Simulation summary

| compound | symmetry | theory | result | experimental value |
|---|---|---|---|---|
| CuAuZn2 | I4/mmm | r2SCAN meta-GGA | atomic volume 14.1 Å³/atom | CuAuZn2 (Fm-3m): volume = 14.26 Å³/atom (diffraction) |
| CuCdGaS3 | Cm | r2SCAN meta-GGA | energy separation between the two highest valence bands 0.24 eV | - |
| Ga2Co3Nb2 | R3m | r2SCAN meta-GGA | spontaneous magnetization 0.11 T; P(EF) 5 % | - |
| BiZr3 | P21/m | r2SCAN meta-GGA | ρλ along the worst axis 36.4 ×10⁻¹⁶ Ω m² | - |